DFT results

PET-OMat-S (machine-learned potential) predicts that PdNiSn₂ (Pmc2₁) has a volume of 18 Å³/atom.
PET-MAD-S 1.6 (machine-learned potential) predicts that Nb₄CN₃ (P3̄m1) (-2.4% (112̄0) biaxial strain) has a volume of 11 Å³/atom.
PBE+D3(BJ) predicts that Cd₃Sn₅O₈ (Imm2) has a volume of 17 Å³/atom.
PBEsol+D3(BJ) predicts that ZnGeN2 (P-6m2) has a volume of 12 Å³/atom. Measurements on ZnGeN2 (Pna21) find a volume of 11.40 Å³/atom (diffraction).
SevenNet-0+D3(BJ) (machine-learned potential) predicts that Na₃AlSiSe (Ima2) has a volume of 24 Å³/atom.
MACE-MPA-0 (machine-learned potential) gives CsAuO (Cmcm) (remark: doubtful: it relaxed to a cell whose proportions differ from the given one's by over 8%) a volume of 34 Å³/atom. Measurements on CsAuO (I4/mmm) find a volume of 26.54 Å³/atom (diffraction).
RPBE predicts that HfMoN₂ (P6̄m2) has a volume of 11 Å³/atom.
PET-MAD-S 1.6 (machine-learned potential) predicts that Ti8CN3 (C222) (+2% biaxial strain in the (001) plane) has a volume of 13 Å³/atom.